DFT results

DFT-r2SCAN predicts that ZnHgH$_{3}$F (Amm2, No. 38) has a calculated band gap of 1.8 eV. DFT-PBEsol gives BaPbSn2O6 (I4mm) (remark: doubtful) a hole mass (harmonic mean over directions) of 1.184 m_e. DFT-PBE predicts that CrFeCoSi (F-43m) (remark: doubtful) has a density of states within about 0.2 eV of the Fermi level of 0.839 states/eV per atom, a mean Fermi velocity of 1.672 10⁵ m/s, a spin polarisation near the Fermi level of 34.38 % and a largest spin moment on one atom of 2.344 μB. DFT-r2SCAN gives Ti (Fm-3m) a volume of 17 Å³/atom. As measured, Ti (P63/mmc) has a volume of 17.66 Å³/atom (diffraction). DFT-PBEsol gives ordered CaTi$_{0.5}$Zr$_{0.5}$O$_{3}$ (P4/mmm, No. 123) a volume of 13 Å³/atom. GW (G₀W₀@PBE) predicts that wurtzite SiC (at 5 GPa) has a calculated band gap of 3.1 eV. Measurements on SiC (2H, P63mc) at ambient pressure find a band gap of 3.3 eV. rigid-ion Morse (force field) predicts that ordered Sn$_{0.5}$Si$_{0.5}$O$_{2}$ (P321, No. 150) has a lowest optical phonon at the zone centre (negative if imaginary) of -49.27 cm⁻¹. DFT-PBE predicts that Ti$_{2}$Nb$_{5}$ (C2/m, No. 12) (+2% biaxial strain in the (001) plane) has a lattice constant a of 19.38 Å, a lattice constant b of 4.726 Å, a lattice constant c of 2.792 Å, a density of 7.316 g/cm³, a mean distance to the nearest neighbour of 2.792 Å and a shortest distance from Nb to its first shell of neighbours of 2.792 Å.